Computed values

Li2GaAlTe4 (I-4, #82), bromine atom occupying a tellurium lattice site (Br_{Te}), 25% Br by DFT-PBE → computed largest gap near EF 0.790 eV, computed energy separation between the highest filled and lowest empty states 0.000 eV
beta-silicon nitride, carbon atom occupying a nitrogen lattice site (C_{N}) (site 2 of 2), 1 in 16 by HSE06@PBE → computed largest gap near EF 3.215 eV, computed energy separation between the highest filled and lowest empty states 1.895 eV, total spin magnetic moment of the cell 1 μB, largest local spin magnetic moment μ_spin 0.225 μB [experiment: undoped Si3N4 (amorphous): band gap 5.0 eV (approximate value)]
gray selenium by mBJ → computed largest gap near EF 1.585 eV, computed energy separation between the highest filled and lowest empty states 1.585 eV [experiment: band gap 1.79 eV]
Ga5AlN6 (Cm, #8), neutral gallium vacancy defect (v_{Ga}) (site 2 of 5), 36-atom cell by PBE0@PBE → computed largest gap near EF 1.575 eV, computed energy separation between the highest filled and lowest empty states 0.955 eV, total spin magnetic moment of the cell 3 μB, largest local spin magnetic moment μ_spin 0.233 μB
titanium orthosilicate (F-43m, #216), neutral oxygen vacancy defect (v_{O}), 24-atom cell by DFT-PBEsol → computed largest gap near EF 2.518 eV, computed energy separation between the highest filled and lowest empty states 2.518 eV
BTO (Pm, #6), neutral native oxygen interstitial (O_{i}), under -1% of biaxial strain in the (001) plane, 30-atom cell by WC → computed largest gap near EF 1.738 eV, computed energy separation between the highest filled and lowest empty states 1.738 eV [experiment: undoped BaTiO3 (P4mm): band gap 3.1 eV (bulk)]
bismuth selenoiodide (Pnma, #62), sulfur atom occupying an iodine lattice site (S_{I}), 1 in 8 by r2SCAN+D3(BJ) → computed largest gap near EF 1.255 eV, computed energy separation between the highest filled and lowest empty states 0.405 eV [experiment: undoped BiSeI (Pnma): band gap 1.29 eV (powder, diffuse reflectance)]
GeSi2N4 (P21/m) by PBE0@PBE → computed largest gap near EF 5.995 eV, computed energy separation between the highest filled and lowest empty states 5.995 eV